First-principles data

CdBi4Se7 (P-3m1, #164)
functional: r2SCAN+rVV10
computed minimum direct band gap: 0.68 eV
computed E_gap with SO coupling: 0.10 eV

PtLa2SrO6 (P21/c, #14)
functional: hybrid DFT (HSE06)
computed minimum direct band gap: 3.94 eV
computed E_gap with SO coupling: 3.78 eV
computed SOC-corrected minimum direct gap: 3.84 eV

Rb2KCdCl5 (Immm)
functional: hybrid DFT (HSE06)
computed minimum direct band gap: 5.00 eV
computed E_gap with SO coupling: 4.94 eV

ZnAgCsS2 (Cmme, #67)
functional: hybrid DFT (HSE06)
computed minimum direct band gap: 3.26 eV
computed E_gap with SO coupling: 3.24 eV
measured: band gap 2.12 eV (UV-vis diffuse reflectance)

ordered Cs0.5Rb0.5C (Pnma, #62)
functional: hybrid DFT (HSE06)
computed minimum direct band gap: 4.68 eV
computed E_gap with SO coupling: 4.65 eV

Ba5Sb2OS (P4/mmm, #123)
functional: hybrid DFT (HSE06)
computed minimum direct band gap: 1.15 eV
computed E_gap with SO coupling: 0.94 eV
computed SOC-corrected minimum direct gap: 0.94 eV

C9H12Br2CuN4O3 (P-1)
functional: hybrid DFT (HSE06)
computed minimum direct band gap: 2.68 eV

AmCmV2O8 (I-4m2)
functional: hybrid DFT (HSE06)
computed minimum direct band gap: 3.13 eV

C3H3InO6 (P63, #173)
functional: hybrid DFT (HSE06)
computed minimum direct band gap: 6.80 eV
computed E_gap with SO coupling: 6.80 eV

NaSe2 (I-42d, #122)
functional: r2SCAN+rVV10
computed minimum direct band gap: 1.49 eV

P2Se (Cm, #8)
functional: hybrid DFT (HSE06)
computed minimum direct band gap: 1.62 eV
computed E_gap with SO coupling: 1.04 eV

Ti3TeO8 (P1, #1)
functional: hybrid DFT (HSE06)
computed minimum direct band gap: 4.83 eV
computed E_gap with SO coupling: 4.72 eV
computed SOC-corrected minimum direct gap: 4.78 eV

delafossite CrCuO2
functional: hybrid DFT (HSE06)
computed minimum direct band gap: 3.50 eV
measured: smallest direct gap 3.24 eV (powder, 295 K, diffuse reflectance)

Rb6TeO6 (R-3)
functional: hybrid DFT (HSE06)
computed minimum direct band gap: 2.83 eV
computed E_gap with SO coupling: 2.81 eV
computed SOC-corrected minimum direct gap: 2.83 eV

DyPm2K3Se6 (C2/m, #12)
functional: hybrid DFT (HSE06)
remark: 4f levels left out
computed minimum direct band gap: 3.13 eV

Se2S (P1)
functional: hybrid DFT (HSE06)
computed minimum direct band gap: 2.50 eV
computed E_gap with SO coupling: 2.33 eV

Bi4Cu3La3 (I-43d, #220)
functional: hybrid DFT (HSE06)
computed minimum direct band gap: 0.60 eV
computed E_gap with SO coupling: 0.27 eV
computed SOC-corrected minimum direct gap: 0.41 eV

ordered PtSe1.5S0.5 (P-3m1, #164)
functional: hybrid DFT (HSE06)
computed minimum direct band gap: 0.86 eV
computed E_gap with SO coupling: 0.36 eV
computed SOC-corrected minimum direct gap: 0.88 eV

K2La2IrO7 (R-3c)
functional: hybrid DFT (HSE06)
computed minimum direct band gap: 2.22 eV

MoZnF6 (P-31c, #163)
functional: hybrid DFT (HSE06)
computed minimum direct band gap: 2.26 eV

Cs3KSb2O5 (Cm)
functional: hybrid DFT (HSE06)
computed minimum direct band gap: 3.50 eV
computed E_gap with SO coupling: 3.49 eV
computed SOC-corrected minimum direct gap: 3.49 eV

PuErRb2Te4 (P2/m, #10)
functional: hybrid DFT (HSE06)
remark: 4f levels left out
computed minimum direct band gap: 1.97 eV

Sr2CaAs2O8 (R-3m, #166)
functional: hybrid DFT (HSE06)
computed minimum direct band gap: 6.23 eV
computed E_gap with SO coupling: 6.15 eV

NpInCsCl6 (P312, #149)
functional: r2SCAN+rVV10
computed minimum direct band gap: 1.34 eV
computed E_gap with SO coupling: 1.23 eV

AgYBr4 (C2/m, #12)
functional: hybrid DFT (HSE06)
computed minimum direct band gap: 3.21 eV
computed E_gap with SO coupling: 3.20 eV

SnCu2S2 (Pm, #6)
functional: hybrid DFT (HSE06)
computed minimum direct band gap: 1.38 eV
computed E_gap with SO coupling: 1.17 eV
computed SOC-corrected minimum direct gap: 1.37 eV

HoDyO2Te (P21/m, #11)
functional: DFT (r2SCAN)
remark: 4f levels left out
computed minimum direct band gap: 2.88 eV
computed E_gap with SO coupling: 2.15 eV
computed SOC-corrected minimum direct gap: 2.79 eV

VCs2Cl5F (I4mm, #107)
functional: hybrid DFT (HSE06)
computed minimum direct band gap: 2.78 eV

Fr5HBr4 (I4/mmm, #139)
functional: hybrid DFT (HSE06)
computed minimum direct band gap: 3.66 eV
computed E_gap with SO coupling: 3.33 eV
computed SOC-corrected minimum direct gap: 3.64 eV

CoO5S (C2/c, #15)
functional: hybrid DFT (HSE06)
computed minimum direct band gap: 0.83 eV

AmLi5O6 (C2/m, #12)
functional: hybrid DFT (HSE06)
computed minimum direct band gap: 2.07 eV

CaSrLi2Br6 (R3, #146)
functional: hybrid DFT (HSE06)
computed minimum direct band gap: 5.89 eV
computed E_gap with SO coupling: 5.74 eV
computed SOC-corrected minimum direct gap: 5.74 eV